Mg2CdHg2S5 (I-4m2); HSEsol; theoretical minimum vertical band gap: 1.916 eV
HfSnSe4 (C2/m, no. 12); HSE06@PBE; theoretical minimum vertical band gap: 1.504 eV
zinc blende cadmium(II) selenide (F-43m, no. 216); GLLB-SC; theoretical minimum vertical band gap: 1.466 eV [lab value: band gap = 1.7 eV (zincblende, 300 K)]
Cd2HgSSe2 (Imm2), (100) surface, 4.3 Å film; HSE06@PBE; theoretical minimum vertical band gap: 2.386 eV
ε-diindium trisulfide; DFT (PBEsol); theoretical minimum vertical band gap: 0.698 eV [lab value: In2S3 (β, I41/amd): smallest direct gap = 2.03 eV (300 K, optical)]
orthorhombic barium dichloride (Pnma, no. 62), (010)-oriented surface, 7.0 Å film; HSE06@PBE; theoretical minimum vertical band gap: 6.423 eV
Y2Si3N4O3 (P-42_1m, no. 113); PBE0@PBE; theoretical minimum vertical band gap: 5.630 eV
CaMgS2 (R-3m, no. 166), (11-20)-oriented surface, 3.8 Å film; HSE06@PBE; theoretical minimum vertical band gap: 3.570 eV
SiGe3H, 2D sheet; DFT-LDA; theoretical minimum vertical band gap: 0.237 eV
In2GaAs3 (Imm2, no. 44), (100)-oriented surface, 8.4 Å film; HSEsol; theoretical minimum vertical band gap: 1.620 eV
zirconium(IV) oxide (P4_2/nmc, no. 137), (100)-oriented surface, 5.4 Å film; DFT (PBEsol); theoretical minimum vertical band gap: 2.588 eV [lab value: ZrO2 (tetragonal, P42/nmc): smallest direct gap = 5.87 eV (film, nanostructure, 5 nm layers in Al2O3 nanolaminate, Al2O3 absorption subtracted, optical transmission and reflection)]
Al3PAs2 (P3m1, no. 156), (11-20)-oriented surface, 8.0 Å film; HSEsol; theoretical minimum vertical band gap: 2.082 eV
CaAl2Si2-type BaCd2As2, (10-11)-oriented surface, 13.9 Å film; HSE06@PBE; theoretical minimum vertical band gap: 0.919 eV [lab value: bulk BaCd2As2 (P-3m1): band gap = 0.73 eV (powder, photoluminescence)]
TaVO5 (P2_1/m, no. 11), (010)-oriented surface, 7.5 Å film; PBE+U; theoretical minimum vertical band gap: 1.908 eV
In3GaTe2Se2 (C2, no. 5), (100)-oriented surface, 12.2 Å film; hybrid DFT (HSE06) (remark: doubtful: the cells may differ in a second way, such as a distortion that only some of them made, so their differences needn't come from the stated change); theoretical minimum vertical band gap: 1.199 eV
r-BN (R3m); optB86b-vdW; theoretical minimum vertical band gap: 4.677 eV [lab value: BN (hexagonal (layered), P63/mmc): smallest direct gap = 6.42 eV (film, 300 K, photocurrent excitation spectroscopy)]
wurtzite indium mononitride (P6_3mc, no. 186), (11-20)-oriented surface, 9.0 Å film; DFT (PBE); theoretical minimum vertical band gap: 0.417 eV [lab value: bulk InN (wurtzite, P63mc): band gap = 0.67 eV (300 K)]
Al2O3 (R-3), (11-20) surface, 7.2 Å film; HSE06@PBE; theoretical minimum vertical band gap: 5.263 eV [lab value: bulk Al2O3 (R-3c): band gap = 8.8 eV]
lead metagermanate (C2/m, no. 12), (001)-oriented surface, 6.7 Å film; HSE06@PBE; theoretical minimum vertical band gap: 3.020 eV
Si2CGe (Pmn2_1, no. 31), (100)-oriented surface, 8.4 Å film; DFT (PBEsol); theoretical minimum vertical band gap: 0.721 eV
PbCdTe2 (R3m, no. 160), 2D sheet, 3 layers; PBE0@PBE; theoretical minimum vertical band gap: 1.921 eV
MgCd2O3 (P3m1, no. 156); AM05; theoretical minimum vertical band gap: 0.323 eV
bismuth oxyselenide (I4/mmm, no. 139), (101)-oriented surface, 3.7 Å film; HSE06@PBE; theoretical minimum vertical band gap: 2.720 eV
WZ indium monophosphide, (11-20)-oriented surface, 4.2 Å film; GLLB-SC; theoretical minimum vertical band gap: 3.517 eV [lab value: InP (P63mc): band gap = 1.42 eV (nanostructure, 300 K, photoluminescence)]
calcium difluoride, film with its surfaces parallel to the (111) planes, about 13 Å thick; HSE06@PBE; theoretical minimum vertical band gap: 8.888 eV
Ge2Sb2Se5 (P-3m1), sheet, 1 layer; HSE06@PBE; theoretical minimum vertical band gap: 0.954 eV
ordered Ge0.25Si0.75 (R3m, no. 160), (11-20)-oriented surface, 5.8 Å film, hydrogen-capped; DFT (PBEsol); theoretical minimum vertical band gap: 1.382 eV
4H-carborundum, (10-10)-oriented surface, 10.7 Å film, hydrogen-capped; DFT (PBE); theoretical minimum vertical band gap: 2.568 eV [lab value: bulk SiC (cubic, F-43m): smallest direct gap = 6.0 eV (300 K)]
MgP2SnS6 (C2, no. 5); rev-vdW-DF2; theoretical minimum vertical band gap: 2.070 eV
In3P2As (Imm2), (010) surface, 12.6 Å film; HSE06@PBE; theoretical minimum vertical band gap: 1.348 eV
ordered W0.5Mo0.5Se2 (C2/m, no. 12); DFT-LDA; theoretical minimum vertical band gap: 1.280 eV [lab value: W0.5Mo0.5Se2 (alloy, P63/mmc): smallest direct gap = 1.6 eV (80 K, reflectance)]
1T-hafnium(IV) selenide, 2D sheet, 5 layers; HSE06@PBE; theoretical minimum vertical band gap: 2.328 eV [lab value: bulk HfSe2 (1T, P-3m1): smallest direct gap = 2.02 eV (reflectivity)]